Computed values

We ran DFT (LDA) on the (110) surface plane of zinc bromide (I-42d, #122) (10.2 Å thick layer) and found that its valence band maximum below the vacuum level is 7.0 eV.
When a neutral Nb-site vacancy in AuNbRh (I4mm, #107) (27-atom cell, μ_i = μ_i(pure element)) is calculated with r2SCAN+SOC (remark: doubtful: it includes the strain energy of another functional's geometry), the E_form is 2.3 eV.
When EuMg2Sb2 (P-3m1, #164) is calculated with SCAN+rVV10, the DOS within ~0.4 eV of E_F is 1.248 states/eV per atom, the spin polarisation near the Fermi level is 99.29 % and the maximum local spin moment is 6.654 μ_B.
When the (11-20) surface of BaCaS2 (P63/mmc) (4.2 Å film) is calculated with DFT-PBEsol, the valence band maximum below the vacuum level is 4.0 eV.
When tricobalt boride (Pnma, #62) is calculated with DFT-r2SCAN, the DOS within ~0.4 eV of E_F is 0.829 states/eV per atom, the spin polarisation near the Fermi level is -64.47 % and the maximum local spin moment is 1.481 μ_B. When it is measured, the ordered moment is 1.116 μB (for Co, saturation magnetization).
We ran r2SCAN+SOC on a neutral C interstitial in AuGa6Y (P4/mmm, #123) (32-atom cell, μ_i = μ_i(pure element)) and found that its E_form is 5.6 eV.
When the (101) surface of Rb2ZrCl4Br2 (I4/m) (11.9 Å film) is calculated with HSE12, the calculated E_gap is 5.0 eV. In the lab, bulk Rb2ZrCl4Br2 (alloy, Fm-3m) shows an optical gap of 3.78 eV (optical band gap).
We ran MGGAC on the (100) surface plane of NiSi3Sr (I4mm, #107) (12.4 Å thick layer) and found that its WF is 3.8 eV.
We ran DFT-r2SCAN on the (100) surface plane of niobium tetratelluride (P4/mcc, #124) (13.0 Å thick layer) and found that its γ_surf is 0.2 J/m^2.
We ran DFT-r2SCAN on Zn at the Co position in CoCu7 (P4/mmm, #123) (1 out of 4) and found that its DOS within ~0.4 eV of E_F is 0.333 states/eV per atom, its spin polarisation near the Fermi level is -14.17 %, its net μ_spin per cell is 5.122 μ_B and its maximum local spin moment is 1.820 μ_B.
We ran DFT (LDA) on the (11-20) surface plane of CdPb4S3Se2 (R3m, #160) (4.2 Å thick layer) (remark: doubtful: it includes the strain energy of another functional's geometry) and found that its γ_surf is 0.3 J/m^2.
We ran PET-OMat-S (machine-learned potential) on AsBiK2Mg2 (P4mm, #99) and found that its V/N is 31 Å³/atom.
We ran r2SCAN+SOC on Nb2PtRh5 (Fmm2, #42) (dopants on nearby sites) and found that its energy change ΔE on forming the pair from isolated defects is 0.106 eV.
When the (110) surface plane of calcium molybdate (I41/amd, #141) (7.8 Å thick layer) is calculated with DFT-PBEsol, the γ_surf is 0.5 J/m^2.
We ran DFT-r2SCAN on a neutral Pt-on-Rh antisite in La3PtRh2Sn3 (P31m, #157) (27-atom host supercell) and found that its DOS within ~0.4 eV of E_F is 0.450 states/eV per atom.
We ran mBEEF on a neutral W-on-Hf antisite in HfNb2WN2 (P4mm) (24-atom cell, from the pure elements) (remark: doubtful: it includes the strain energy of another functional's geometry) and found that its E_form is 2.4 eV.
When the (001) surface plane of Al2Cr (I41/amd, #141) (17.3 Å thick layer) is calculated with optB86b-vdW, the WF is 4.6 eV.
We ran MS-PBEl on the (100) surface plane of marcasite-type nickel diselenide (Pnnm, #58) (7.3 Å thick layer) (remark: doubtful: it includes the strain energy of another functional's geometry) and found that its γ_surf is 0.7 J/m^2.
When ordered Sn0.25Si0.75STe (P1, #1) is calculated with rev-vdW-DF2, the calculated E_gap is 1.0 eV.
We ran HSE12+SOC on a (110) film of HfO2 (about 11 Å thick, with S for the outermost O) (remark: doubtful) and found that its calculated E_g^dir is 0.837 eV.
When Sn substituting for Mg in Ba3MgO (Pm-3m) (1 in 8) is calculated with AM05 (remark: doubtful: it includes the strain energy of another functional's geometry), the substitution energy E_sub is -1.8 eV.
We ran HSE12s on the (001) surface plane of monazite-type strontium selenate (6.9 Å thick layer) and found that its calculated E_gap is 6.3 eV.
When the (010) surface of Al5PAsSb3 (Imm2) (8.4 Å film) is calculated with DFT-HSE06, the γ_surf is 0.7 J/m^2.
We ran DFT-HSE06 on S3TiV (P21/m, #11) and found that its DOS within ~0.4 eV of E_F is 0.409 states/eV per atom.